First-principles data

When HgSn11C24O48 (C2) is calculated with hybrid DFT (HSE06), the calculated band gap with spin-orbit coupling is 2.84 eV.

We ran hybrid DFT (HSE06) on Zn4Mg2TlLiS8 (Pmn2_1) and found that its calculated band gap with spin-orbit coupling is 2.65 eV.

When SnZn14Cd6Mg14Se35 (Cm) is calculated with HSEsol, the calculated band gap with spin-orbit coupling is 1.40 eV, the density is 4.58 g/cm³ and the energy above competing phases is 40 meV/atom.

When In31TiP32 (P-43m) is calculated with hybrid DFT (HSE06), the calculated band gap with spin-orbit coupling is 1.45 eV.

When Ag4Tl5LiS10 (Pc) is calculated with hybrid DFT (HSE06), the calculated band gap with spin-orbit coupling is 0.80 eV.

When Hf15LaCa15AsO48 (P1) is calculated with hybrid DFT (HSE06), the calculated band gap with spin-orbit coupling is 4.32 eV.

We ran r2SCANh on Y4Bi4AuRhSn6O28 (P2) and found that its calculated band gap with spin-orbit coupling is 1.43 eV, its density is 7.70 g/cm³ and its energy above competing phases is 31 meV/atom.

When Ga7In6SbP14 (R3) is calculated with r2SCANh, the calculated band gap with spin-orbit coupling is 0.82 eV, the density is 4.45 g/cm³ and the energy above competing phases is 103 meV/atom.

When WSn4Ti15O40 (P1) is calculated with r2SCANh, the calculated band gap with spin-orbit coupling is 1.12 eV and the energy above competing phases is 39 meV/atom.

When In11AuSi12Se36 (C2) is calculated with HSE06+D3, the calculated band gap with spin-orbit coupling is 0.94 eV, the density is 5.45 g/cm³ and the energy above competing phases is 21 meV/atom.

When TcTa2RhBi12O28 (P1) is calculated with hybrid DFT (HSE06), the calculated band gap with spin-orbit coupling is 1.24 eV, the density is 8.93 g/cm³ and the energy above competing phases is 48 meV/atom.

We ran hybrid DFT (HSE06) on InSc3Cu4Ba6O10Se4 (Amm2) and found that its calculated band gap with spin-orbit coupling is 2.56 eV.

We ran hybrid DFT (HSE06) on MoW2Ta3LaS12 (P-1) and found that its calculated band gap with spin-orbit coupling is 1.22 eV.

We ran hybrid DFT (HSE06) on ordered Ba0.25Sr0.75TiO3 (P4/mmm) and found that its calculated band gap with spin-orbit coupling is 3.30 eV, its density is 5.42 g/cm³ and its energy above competing phases is 4 meV/atom. As measured, Ba0.25Sr0.75TiO3 (alloy, Pm-3m) has a band gap of 3.4 eV (film, UV-vis spectrophotometry).

We ran r2SCANh on Te15SeO48 (R-3) and found that its calculated band gap with spin-orbit coupling is 2.76 eV, its density is 6.36 g/cm³ and its energy above competing phases is 27 meV/atom.

We ran hybrid DFT (HSE06) on Y6Lu5PbO18 (P1) and found that its calculated band gap with spin-orbit coupling is 2.25 eV.

We ran hybrid DFT (HSE06) on Ta2InBa4TlO12 (I4_1/a) and found that its calculated band gap with spin-orbit coupling is 4.24 eV.

When Sn5Al12CdO24 (Pm) is calculated with r2SCANh, the calculated band gap with spin-orbit coupling is 3.56 eV, the density is 4.04 g/cm³ and the energy above competing phases is 110 meV/atom.

When Ga15In16Si2P31 (P1) is calculated with r2SCANh, the calculated band gap with spin-orbit coupling is 1.63 eV, the density is 4.44 g/cm³ and the energy above competing phases is 41 meV/atom.

We ran hybrid DFT (HSE06) on Mg3Zn15Ge2F40 (P1) and found that its calculated band gap with spin-orbit coupling is 4.83 eV and its energy above competing phases is 39 meV/atom.

We ran hybrid DFT (HSE06) on HfPd5Mg6Br36 (P321) and found that its calculated band gap with spin-orbit coupling is 1.89 eV.

We ran hybrid DFT (HSE06) on ordered Cd0.25Zn0.75SnN2 (P-4) and found that its calculated band gap with spin-orbit coupling is 1.03 eV.

When SnZn8S8Cl4 (P-42m) is calculated with hybrid DFT (HSE06), the calculated band gap with spin-orbit coupling is 3.08 eV.

We ran r2SCANh on ordered Mg0.75Hg0.25SnAs2 (P-4) and found that its calculated band gap with spin-orbit coupling is 0.84 eV, its density is 5.06 g/cm³ and its energy above competing phases is 1 meV/atom.

When Mg12Zn3GaSe16 (R3m) is calculated with HSEsol, the calculated band gap with spin-orbit coupling is 1.34 eV, the density is 3.76 g/cm³ and the energy above competing phases is 66 meV/atom.

When TaLi6Sb17O48 (C2/m) is calculated with hybrid DFT (HSE06), the calculated band gap with spin-orbit coupling is 2.59 eV, the density is 6.34 g/cm³ and the energy above competing phases is 34 meV/atom.

We ran DFT (r2SCAN) on W16Ta16O87Te (R3m) and found that its calculated band gap with spin-orbit coupling is 1.38 eV.

When MoHf22MgO24N16 (Pmm2) is calculated with r2SCANh, the calculated band gap with spin-orbit coupling is 2.47 eV, the density is 8.77 g/cm³ and the energy above competing phases is 85 meV/atom.

When W4InMg2CuO16 (P2/c) is calculated with hybrid DFT (HSE06), the calculated band gap with spin-orbit coupling is 2.19 eV, the density is 7.43 g/cm³ and the energy above competing phases is 22 meV/atom.

We ran hybrid DFT (HSE06) on Ca2Ba8Li6NF23 (I4/mmm) and found that its calculated band gap with spin-orbit coupling is 3.53 eV.

We ran hybrid DFT (HSE06) on Hf7AsO16 (P1) and found that its calculated band gap with spin-orbit coupling is 3.84 eV.

When AlIn14Sb3As12 (P1) is calculated with hybrid DFT (HSE06), the calculated band gap with spin-orbit coupling is 0.30 eV, the density is 5.48 g/cm³ and the energy above competing phases is 15 meV/atom.